With LAK, we obtain for a (11-20)-oriented NaInSe2 surface in R-3m, no. 166 (film thickness 9.9 Å) (remark: doubtful: it includes the strain energy of another functional's geometry) a surface energy per unit area of 0.44 J/m².
Calculations on a neutral La vacancy in La2PdZnAs2O2 in P-4m2 (32-atom cell) with vdW-DF yield an average DOS within approximately ±0.4 eV of the Fermi level of 0.376 states/eV per atom.
Calculations on the (001) surface of Lu2Te3 in Fddd (6.3 Å film) with HSE06 hybrid DFT yield a conduction band minimum below the vacuum level of 3.38 eV.
With r2SCAN meta-GGA, we obtain for In2TeS in Pmn2_1, no. 31 (remark: doubtful: it relaxed to a cell whose proportions differ from the given one's by over 8%) a B_0 of 20 GPa.
Calculations on S_Te in Y6RhTe2 in P31m, no. 157 (1 in every 6 substituted) with r2SCAN meta-GGA yield an a of 8.309 angstrom, a unit cell dimension c of 3.989 angstrom, an average distance from the dopant site to its 9 nearest neighbors of 3.148 angstrom and a volume change per atom of -1.933 %.
Calculations on Mg3Au4Zn in P4/mmm, no. 123 with PET-OMAD-S (machine-learned potential) (remark: without LO-TO splitting) yield a top zone-centre optical mode of 268 cm⁻¹.
With r2SCAN meta-GGA, we obtain for Pt3Ni3Ge4 in Amm2, no. 38 an average DOS within approximately ±0.4 eV of the Fermi level of 0.396 states/eV per atom.
With PBEsol+U, we obtain for Ge substituting for Al in AlVO4 in F-43m (25% Ge) a net magnetic moment of the simulation cell (spin only) of 1 μ_B and a max. atomic spin moment m_s of 0.220 μ_B.
With optB86b-vdW+SOC, we obtain for a (0001)-oriented Ni3Fe surface in P6_3/mmc, no. 194 (film thickness 4.0 Å) an average DOS within approximately ±0.2 eV of the Fermi level of 1.150 states/eV per atom, a max. atomic spin moment m_s of 2.855 μ_B and a maximum on-site orbital magnetic moment (absolute value) of 0.065 μ_B.
With r2SCAN meta-GGA, we obtain for the (001) surface of LaFeF6 in Fm-3m (4.3 Å film) a net magnetic moment μ of 0.62 μB per atom.
Calculations on a (010)-oriented Nb3As2P surface in Imm2, no. 44 (film thickness 10.2 Å) with DFT (PBEsol) yield a surface energy per unit area of 2.80 J/m².
Calculations on Ca2CdHgGe2 in P-4m2, no. 115 with PET-OMat-S (machine-learned potential) yield a mixing energy relative to CaHgGe and CaCdGe in the P4/nmm structure of -0.428 meV per atom.
With r²SCAN+SOC, we obtain for the (010) surface of Zr2RhAu6 in C2/m (5.8 Å film) (remark: doubtful: it includes the strain energy of another functional's geometry) a surface energy per unit area of 1.63 J/m².
Calculations on TaCoNiSi3 in R3m, no. 160 with SOGGA yield an average DOS within approximately ±0.2 eV of the Fermi level of 0.253 states/eV per atom.
With HSE06 hybrid DFT, we obtain for rubidium chloride in R3m, no. 160 a calculated largest E_g near the Fermi energy of 6.104 eV and a calculated ε(lowest unoccupied) − ε(highest occupied) of 6.104 eV. Measurements on RbCl (Fm-3m) find a band gap of 8.3 eV.
With optB88-vdW, we obtain for TaMo3Se4Te4 in P1, no. 1 an average DOS within approximately ±0.4 eV of the Fermi level of 0.350 states/eV per atom.
With r²SCAN+D3(BJ)-ATM, we obtain for neutral Bi_Te in La2BiSbTe2 in P-4m2, no. 115 (24-site supercell) (remark: doubtful: the moment doesn't fit the electron count, so bands are partly filled on this k-mesh) a net magnetic moment of the simulation cell (spin only) of 0.660 μ_B and a max. atomic spin moment m_s of 0.274 μ_B.
Calculations on a (10-11)-oriented Fe2Sb3 surface in R-3c, no. 167 (film thickness 5.2 Å) with DFT (PBEsol) yield a surface energy per unit area of 0.70 J/m².
With r2SCAN meta-GGA, we obtain for Na_Cr in A15 trichromium silicide (1 in every 24 substituted) (remark: doubtful) an energy of substitution of 4.24 eV.
With HSE06 hybrid DFT, we obtain for InSeO3F in P2_1/m, no. 11 a min. internuclear distance of 1.669 angstrom.
With AM05, we obtain for Sc4Pt2AgZn in R-3m, no. 166 an average DOS within approximately ±0.2 eV of the Fermi level of 0.661 states/eV per atom.
Calculations on a (100)-oriented tetragonal barium peroxide surface in I4/mmm, no. 139 (film thickness 3.8 Å) with r2SCAN meta-GGA yield a conduction band minimum below the vacuum level of 1.07 eV.
Calculations on UAu2Sn in R-3m, no. 166 with MS-B86bl yield an average DOS within approximately ±0.4 eV of the Fermi level of 1.475 states/eV per atom and a max. atomic spin moment m_s of 2.215 μ_B.
Calculations on barium molybdate in C2/c, no. 15 with DFT-LDA yield a calculated largest E_g near the Fermi energy of 3.947 eV and a calculated ε(lowest unoccupied) − ε(highest occupied) of 3.947 eV. In experiments on BaMoO4 (I41/a), the band gap is 4.43 eV (Urbach fit of absorption edge).
With r2SCAN meta-GGA, we obtain for Hg_Zn in SrPtCuZn in R3m, no. 160 (1 in every 8 substituted) an a of 4.375 angstrom, a unit cell dimension c of 15.69 angstrom, an average distance from the dopant site to its 6 nearest neighbors of 2.653 angstrom and a volume change per atom of 1.169 %.
Calculations on Hg_Zn in ZnGa2SSe3 in P1, no. 1 (1 in every 5 substituted) with HSE06 hybrid DFT yield a calculated largest E_g near the Fermi energy of 2.525 eV and a calculated ε(lowest unoccupied) − ε(highest occupied) of 2.525 eV.
With HSE06 hybrid DFT, we obtain for a (11-20) slab of FrLuSe2 (thickness t ≈ 8 Å (ordered-cell indices), Tl substitution at the outermost Fr sites) a conduction band minimum below the vacuum level of 3.23 eV.
Calculations on monoclinic CaGe2O5 with TASK yield a calculated largest E_g near the Fermi energy of 4.425 eV and a calculated ε(lowest unoccupied) − ε(highest occupied) of 4.425 eV.
Calculations on I_S (next to 3 Bi) in Bi3SbS3Te3 in Cm, no. 8 (1 in every 9 substituted) with rev-vdW-DF2 (remark: doubtful: it includes the strain energy of another functional's geometry) yield an energy of substitution of 0.15 eV.
Calculations on a (10-10)-oriented PdNi5 surface in P-62m, no. 189 (film thickness 15.1 Å) with HSE12s (remark: doubtful: it includes the strain energy of another functional's geometry) yield a surface energy per unit area of 0.99 J/m².
With PET-OMat-S (machine-learned potential), we obtain for Ti substituting for Al (site 1 of 2) in InAl2As3 in Cc (1 in 12) an energy of substitution of 0.64 eV.
Calculations on a (100)-oriented NdSF surface in P4/nmm, no. 129 (film thickness 3.9 Å) with r2SCAN meta-GGA yield a max. atomic spin moment m_s of 2.965 μ_B.